- zinc-blende SiGe (F-43m), (110) surface, 3.9 Å film, hydrogen-capped: DFT-PBEsol conduction band minimum below the vacuum level 2.87 eV
- orthorhombic ordered Al0.25Ga0.75As0.75Sb0.25 (Pmm2): DFT (LDA) (remark: doubtful: the gap is so narrow that the bands may be inverted) CBM effective mass 0.03 m_0
- CoTiO3 (R-3): DFT-PBE atomic volume 10.3 Å³ per atom [measured: volume = 10.31 Å³/atom (diffraction)]
- monoclinic ordered CrTa0.5Nb0.5Se4 (Pm): MS2 net magnetic moment μ 0.47 μB/atom
- CuO2Sn, nanosheet: DFT-PBE (remark: doubtful) D(E) averaged from about 0.4 eV below to about 0.4 eV above E_F 0.317 states/eV per atom
- eta2-AlCu (C2/m): DFT-PBEsol a-axis lattice constant 11.95 Å, lattice parameter b 4.058 Å, length of lattice vector c 6.829 Å
- In2PAs (P1), Ge substituting for P (site 3 of 3), 1 in 6: DFT-r2SCAN substitution energy 1.44 eV
- trigonal Ir2RuSi6 (P-3m1), neutral Ru antisite on the Si site (next to 4 Ir), 36-atom cell, chemical potentials of the pure elements: DFT-PBEsol E_f 1.21 eV
- monoclinic ordered Zr0.5Ti0.5Si (P2_1/m), (010) surface, 3.7 Å thin film: DFT (LDA) D(E) averaged from about 0.2 eV below to about 0.2 eV above E_F 0.748 states/eV per atom
- trigonal AlGaInSb3 (P3m1), (11-20) surface, 4.4 Å thin film: DFT (LDA) (remark: doubtful: it includes the strain energy of another functional's geometry) E_surf 0.54 J/m^2
- monoclinic ordered Hg0.5Zn0.5S0.25Te0.75 (Pm), neutral Te monovacancy (site 2 of 3), 32 atoms/cell: DFT-PBEsol average outward displacement of the defect's nearest neighbors -0.481 Å, greatest distance moved by any host atom 0.887 Å
- tetragonal H4K4NiPt (P4/mmm): DFT-PBE calculated energy separation between the highest filled and lowest empty states 0.114 eV